Calculated properties

- dhcp silver: PBEsol volume per atom 17 A^3/atom; vs expt.: volume 18.04 Å³/atom (diffraction)